| compound | symmetry | system | theory | result | experimental value |
|---|---|---|---|---|---|
| orthorhombic WPt | No. 51 | - | r²SCAN | bulk elastic modulus 322 GPa | - |
| YNb2Ge2 | I4/mmm | on the lattice of YV2Ge2 | r²SCAN | density of states within about 0.2 eV of the Fermi energy 0.272 states/eV per atom; orientationally averaged unscreened plasma frequency 4.565 eV; ωp (basal plane) 5.101 eV; direction-averaged ρλ 17.80 10⁻¹⁶ Ω m²; basal-plane ρλ 15.05 10⁻¹⁶ Ω m²; product of resistivity and electron mean free path along the c direction 28.06 10⁻¹⁶ Ω m² | - |
| tetragonal RuRhGa2 | No. 123 | - | r²SCAN+rVV10 | density of states within about 0.2 eV of the Fermi energy 0.294 states/eV per atom; average Fermi velocity 7.231 10⁵ m/s | - |
| monoclinic ordered HfTe1.5Se0.5 | No. 8 | - | rVV10 | average volume per atom 30.2 A^3/atom | - |
| cubic ordered Sc0.75In0.25N | No. 221 | 3 GPa | GGA-PBEsol | calculated min. direct gap 0.636 eV | - |
| Cu | Fm-3m | +0.5% biaxial strain in the (110) plane | GGA-PBEsol | density of states within about 0.2 eV of the Fermi energy 0.300 states/eV per atom; average Fermi velocity 10.85 10⁵ m/s; orientationally averaged unscreened plasma frequency 9.055 eV; direction-averaged ρλ 6.535 10⁻¹⁶ Ω m²; total energy per atom referenced to zero strain 0.552 meV atom⁻¹; average in-plane stress (tensile positive) 1.494 GPa | unstrained Cu (Fm-3m): plasma energy 8.9 eV |
| rhombohedral ordered CrGeS0.5Te1.5 | No. 160 | - | HSE | maximum local spin moment 4.060 Bohr magnetons | - |
| Heusler ScCu2In | Fm-3m | +1% biaxial strain in the (001) plane | LDA | average volume per atom 15.3 A^3/atom | unstrained ScCu2In (Fm-3m): volume 16.09 Å³/atom (diffraction) |
| trigonal ordered AlP0.25As0.25Sb0.5 | No. 156 | - | AM05 | CBM effective mass 0.21 m_0 | - |
| orthorhombic NbGa | No. 63 | - | HSEsol | bulk elastic modulus 181 GPa | - |
| orthorhombic Zr3SiSe | No. 63 | (001) biaxial strain, ε = +2.4% | r²SCAN | lattice parameter a 3.756 Å; b-axis lattice constant 12.74 Å; unit-cell edge length c 8.903 Å; density 5.934 g/cc; nearest-neighbor distance averaged over all atoms 2.665 Å; distance from zirconium to the closest atom in its first coordination shell 2.539 Å | - |
| tetragonal Zr2As | No. 139 | uniaxially strained by +1% along [001] | mTASK | density of states within about 0.2 eV of the Fermi energy 0.501 states/eV per atom | - |